Computed values

PtPdSi2 (space group Pmn21) / PBEsol / density of states within about 0.2 eV of the Fermi level: 0.238 states/eV per atom
MnBi (space group P63/mmc), -1.2% biaxial strain in the (0001) plane / AM05 (remark: doubtful) / energy relative to the unstrained cell: 1.878 meV/atom
Cs2NiF6 (space group Fm-3m) / PBEsol / mean electron mass: 5.66 m_e
SrTiO3 (space group Amm2) / PBEsol / mean electronic relative permittivity: 6.243 / long-wavelength refractive index (mean over directions): 2.499 / lowest optical phonon at the zone centre (negative if imaginary): -50.28 cm⁻¹; vs lab value: SrTiO3 (Pm-3m): refractive index = 2.402 (at 600 nm, minimum deviation in a prism); SrTiO3 (cubic perovskite, Pm-3m): electronic permittivity = 5.1 (single crystal, ellipsometry)
WC-type VN / optB88-vdW / volume: 9 Å³/atom; vs lab value: VN (Fm-3m): volume = 8.79 Å³/atom (diffraction)
Cd4Se3S (space group Pm-3m), +2% equibiaxial strain in (001) / RPBE / energy relative to the unstrained cell: 5.238 meV/atom / mean in-plane stress, positive in tension: 1.678 GPa
MgSO4 (space group Cmcm), -1.5% uniaxial strain along [010] / PET-MAD-S 1.6 (machine-learned potential) / volume: 11 Å³/atom; vs lab value: unstrained MgSO4 (Cmcm): volume = 10.96 Å³/atom (4 K, diffraction)
Hf3ZrO8 (space group P-4m2) / PBE0 / computed band gap: 6.8 eV
Mn2Rh3Au3 (space group P-4m2) / MACE-MPA-0 (machine-learned potential) / shear modulus (Hill average): 60.67 GPa / Young's modulus (Hill average): 161.7 GPa / elastic constant C11: 214.8 GPa / elastic constant C12: 132.9 GPa / elastic constant C13: 134.5 GPa / elastic constant C33: 215.2 GPa
TiSiC2 (space group R3m) / PET-OMat-S (machine-learned potential) / bulk modulus: 172 GPa
ZnTe, -0.8% equibiaxial strain in (001) / PBEsol (remark: doubtful) / static permittivity: 11; vs lab value: unstrained ZnTe (zincblende, F-43m): static permittivity = 9.86 (low frequency)
GaN (space group P-6m2), at 10 GPa / PET-OMat-S (machine-learned potential) / enthalpy relative to the P63/mmc structure: 593.5 meV/atom
Pb2SSe, sheet / PBEsol (remark: doubtful) / computed smallest direct gap: 1.237 eV
MnFe2CoNi12 (space group R-3m) / optB88-vdW (remark: doubtful: it includes the strain energy of another functional's geometry) / energy of formation: 0.0 eV/atom
Ag6GaBi (space group Pmm2), -1.5% equibiaxial strain in (001) / PBE (remark: doubtful) / energy relative to the unstrained cell: 2.488 meV/atom
TaS2, sheet / r2SCAN / work function: 6.1 eV
Ga4Cl7 (space group R-3m) / r2SCAN / mean electron mass: 0.76 m_e
K2TaNbO6 (space group P4mm), -2% equibiaxial strain in (001) / vdW-DF-C09 (remark: doubtful) / hole mass (harmonic mean over directions): 1.458 m_e
WS3 (space group Pm-3m) / PBE / energy of formation: 0.0 eV/atom
1T-PtSe2 (space group P-3m1) / PBE+D3(BJ) / volume: 20 Å³/atom; vs lab value: volume = 20.18 Å³/atom (diffraction)
Mg2Ge2N3Cl3 (space group R3), +2.4% equibiaxial strain in (10-10) / LDA / mean electron mass: 0.34 m_e
spinel CdCr2S4 (space group Fd-3m), -0.5% equibiaxial strain in (001) / PET-OMat-S (machine-learned potential) / volume: 20 Å³/atom; vs lab value: unstrained CdCr2S4 (Fd-3m): volume = 19.05 Å³/atom (diffraction)
GaAlPAs (space group P3m1), -0.5% equibiaxial strain in (0001) / PBEsol / strain normal to the (0001) plane: 0.229 %
3R-NbSe2 (space group R3m), -4.5% biaxial strain in the (0001) plane, other dimensions held / AM05 / computed band gap: 0.0 eV; vs lab value: unstrained NbSe2 (2H, P63/mmc): band gap = 0 eV (a metal, no gap)
In2GaAl3Sb6 (space group Cm) / PBE0@PBE / computed band gap: 1.3 eV
Zr3W3Sb2 (space group R32) / PBEsol / energy of formation: -0.1 eV/atom
GeC3O8 (space group C2) / PBEsol / bulk modulus: 91 GPa
SbTaC2 (space group P63mc) / PBEsol (remark: doubtful: it relaxed to a cell whose proportions differ from the given one's by over 8%) / energy of formation: 0.7 eV/atom
SnSi5Ge6 (space group Pm), +0.8% [100] uniaxial strain / PBE / energy relative to the unstrained cell: 0.511 meV/atom / uniaxial stress, positive in tension: 0.969 GPa
Sn2SSe, 2D slab, uniaxially strained in-plane by +0.8%, normal to a shortest lattice vector / HSE06@PBE / ionization energy: 4.7 eV
Li2Mn3NbO8 (space group C2/m) / vdW-DF / net moment: 0.3 μB/atom
Ti2NBr (space group P-6m2), +2% equibiaxial strain in (0001) / PBEsol / lattice constant a: 3.127 Å / lattice constant c: 6.416 Å / density: 5.797 g/cm³ / mean distance to the nearest neighbour: 2.314 Å / shortest distance from Br to its first shell of neighbours: 2.659 Å / longest distance from Br to its first shell of neighbours: 2.659 Å